Computed values

With rigid-ion Morse (force field), we obtain for MgSiO3 post-perovskite in No. 63 a volume of 8.7 Å³ per atom. When MgSiO3 (Pbca) is measured, the volume is 10.42 Å³/atom (diffraction).
Calculations on CaVS3 in No. 36 with PBEsol yield a volume of 18.6 Å³ per atom.
Calculations on La2O2Cl5 in No. 65 with MACE-MPA-0 (machine-learned potential) (remark: doubtful: it relaxed to a cell whose proportions differ from the given one's by over 8%) yield a volume of 43.3 Å³ per atom.
With PBEsol, we obtain for PdCoPt2 in No. 123 a volume of 13.9 Å³ per atom.
Calculations on RuCo3NiAg3 in No. 1 (P1 chemical order, 43% hetero-pairs) with PBEsol yield a volume of 13.2 Å³ per atom.
With HSE06+D3(BJ), we obtain for Br in C2/m a volume of 33.8 Å³ per atom. In the lab, Br (Cmce) shows a volume of 32.57 Å³/atom (123 K, diffraction).
Calculations on Ni2Ag6In in No. 71 with MACE-MPA-0 (machine-learned potential) yield a volume of 16.8 Å³ per atom.
With r2SCAN+D4, we obtain for AgGaSe2 in P-4m2 a volume of 24.5 Å³ per atom. When AgGaSe2 (I-42d) is measured, the volume is 24.42 Å³/atom (diffraction).